How well do first-principles methods describe SmFeO3 (Pnma)?

### Formation energy
| source | value | notes |
|---|---|---|
| experiment | -1367 kJ/mol, or -2.834 eV/atom | formation enthalpy, compiled experimental thermochemistry |
| experiment | -1355 kJ/mol, or -2.809 eV/atom | formation enthalpy, 298.15 K, solid-state electrochemical cells and DSC |
| GGA-PBEsol | -2.299 eV/atom | calculated |
| r²SCAN | -2.568 eV/atom | calculated |